We ran r2SCAN+rVV10 on Nd2SSi(001) (I4_1/amd, no. 141) and found that its surface formation energy is 0.88 J/m².
When interstitial H in realgar (As4S4) (P21/c) is calculated with r2SCAN+rVV10, against HSE06's band edges, the energy separation between the deepest defect level and the nearest band edge is 0.99 eV, the donor ionization energy is 0.99 eV, the acceptor energy level EA measured from the top of the valence band is 1.27 eV and the defect formation energy of interstitial hydrogen in the +1 charge state for EF at the top of the valence band is 0.53 eV.
When hexagonal yttrium indium oxide (P6_3cm, no. 185) is calculated with DFT-HSE06, the computed minimum direct band gap is 3.91 eV, the computed electronic band gap Eg with SOC included is 3.60 eV, the mass density is 6.00 g cm⁻³ and the energy relative to the most stable decomposition products is 1 meV/atom. As measured, it has a band gap of 3.8 eV (powder, diffuse reflectance edge).
When Ag2Ca6Mg(101) (Immm, no. 71) is calculated with DFT-r2SCAN, the vacuum work function is 3.11 eV.
When CrTi2O6 (P-31m) is calculated with DFT-PBEsol, the formation energy from the elements is -2.60 eV/atom.
When MgCu2-type Ni2Pr is calculated with DFT-r2SCAN (remark: 4f moments left out), the total magnetic moment per atom is 0.00 Bohr magnetons per atom.
We ran the study of adsorption in HSE06 (starting from r2SCAN's structures) on the (0001) surface of Ce2ThB6C3 (R-3m) and found that its oxygen adsorption energy calculated with the HSE06 hybrid functional is -3.109 eV.
When FeGeSi30 (P1, no. 1) is calculated with DFT-r2SCAN, the V/N is 20.0 Å³ per atom.
We ran DFT-r2SCAN on a neutral Y vacancy in YPtAl (Pnma) and found that its total magnetic moment change ΔM upon vacancy formation is 0.00 Bohr magnetons.
When the (110) surface of In2Si2O7 (C2/m) is calculated with the study of adsorption in HSE06+D4 (starting from r2SCAN's structures), the HSE06-D4 adsorption energy of OH is 2.089 eV.
When Ag2SeSiTe2 (Cmc2_1, no. 36) is calculated with DFT-r2SCAN, the total magnetic moment per atom is 0.00 Bohr magnetons per atom.
When Fe15ScTi16 (Fm-3m, no. 225) is calculated with DFT-r2SCAN, the shear modulus μ is 63 GPa and the elastic modulus (E) is 157 GPa.
When the (110) surface of Y3AlN (Pm-3m) is calculated with DFT-r2SCAN, the vacuum work function is 2.63 eV.
We ran DFT-r2SCAN on Mo9Se11 (P6_3/m, no. 176) and found that its mass density is 5.96 g cm⁻³, its energy relative to the most stable decomposition products is 52 meV/atom, its cohesive energy is 4.49 eV/atom and its density of states at the Fermi energy is 0.45 per eV per atom.
When Zr3In2Al (P4/mmm) is calculated with DFT-r2SCAN, the formation energy from the elements is -0.45 eV/atom.
We ran DFT-HSE06 on tetragonal spinel CuO4Rh2 and found that its computed bandgap is 1.48 eV.
We ran r2SCAN+rVV10 on InKTe2 (I4/mcm, no. 140) and found that its shear modulus μ is 13.7 GPa and its elastic modulus (E) is 34 GPa.
When GaMgY (P-62m, no. 189) is calculated with r2SCAN+rVV10, the mass density is 4.54 g cm⁻³, the energy relative to the most stable decomposition products is -50 meV/atom, the cohesive energy is 3.65 eV/atom and the density of states at the Fermi energy is 0.11 per eV per atom.
When D8m pentavanadium trisilicide(310) is calculated with DFT-r2SCAN, the surface formation energy is 2.55 J/m².
When Co2In5Sc2Zr2 (P2/m, no. 10) is calculated with DFT-r2SCAN, the formation energy from the elements is -0.43 eV/atom.
When the (001) surface of Li4HfTe4 (I-42m) is calculated with r2SCAN+rVV10, the surface formation energy is 0.23 J/m².
We ran DFT-r2SCAN on Ba5Ir4O18Zn (P1, no. 1) and found that its formation energy from the elements is -1.72 eV/atom.
We ran DFT-r2SCAN on tetragonal palladium(II) sulfide and found that its computed minimum direct band gap is 0.30 eV. In the lab, PdS (P42/m) shows a band gap of 1.6 eV (approximate, n-type).
We ran DFT-r2SCAN on rubidium hexaboride (Pm-3m, no. 221) and found that its shear modulus μ is 119 GPa and its elastic modulus (E) is 277 GPa.
When CuAu-ordered copper indium telluride (P-4m2, no. 115) is calculated with r2SCAN+rVV10, the total magnetic moment per atom is 0.00 Bohr magnetons per atom.
When Ca12O32V7W (P1, no. 1) is calculated with DFT-r2SCAN (remark: the magnetic order is undecided), the total magnetic moment per atom is 0.02 Bohr magnetons per atom.
We ran rev-vdW-DF2 on BrTbTe (Pmmn, no. 59) (remark: 4f moments left out) and found that its total magnetic moment per atom is 0.00 Bohr magnetons per atom.
We ran r2SCAN+rVV10 on η2-CuAl (C2/m) and found that its V/N is 13.6 Å³ per atom. As measured, it has a volume of 14.03 Å³/atom (diffraction).
When BaPdS2 (Cmcm, no. 63) is calculated with DFT-r2SCAN, the V/N is 25.9 Å³ per atom.
When Cu12O16P3Pd (Cm, no. 8) is calculated with DFT-r2SCAN, the V/N is 11.7 Å³ per atom.
We ran DFT-r2SCAN on LaMgAl4 (P6/mmm) and found that its shear modulus μ is 40 GPa and its elastic modulus (E) is 101 GPa.
We ran DFT-PBEsol on Mo2Nb3Ti4(012) (P-1, no. 2) and found that its vacuum work function is 4.35 eV.